Compound & Space group & Case & Theory & Result & observed \\
\hline
rhombohedral LuHBr & R-3m & keeping the LuHCl lattice & rVV10 & lowest zone-center optical phonon frequency (negative if imaginary) 63.88 1/cm & - \\
kesterite CZTS & - & +1.2% (001) biaxial strain & DFT (PBEsol) & lowest zone-center optical phonon frequency (negative if imaginary) 76.50 1/cm; orientation-averaged phonon thermal conductivity at 300 K 11.61 W/(m K); lattice thermal conductivity perpendicular to the c axis at 300 K 11.78 W/(m K); lattice thermal conductivity κ_L along c at 300 K 11.27 W/(m K); average κ_L at 300 K (isotopically pure) 11.81 W/(m K) & unstrained Cu2ZnSnS4 (I-4): thermal conductivity 5.1 W/(m K) (single crystal, 295 K, 3-omega method), thermal conductivity 4.72 W/(m K) (300 K) \\
1T-titanium disulfide & - & shear strain of +1.12% between the [11-20] and [1-100] directions & GFN1-xTB (tight binding) & lowest zone-center optical phonon frequency (negative if imaginary) 221.5 1/cm & - \\
cubic Ag7Sn & Fm-3m & - & SevenNet-0 (machine-learned potential) & lowest zone-center optical phonon frequency (negative if imaginary) 55.39 1/cm & - \\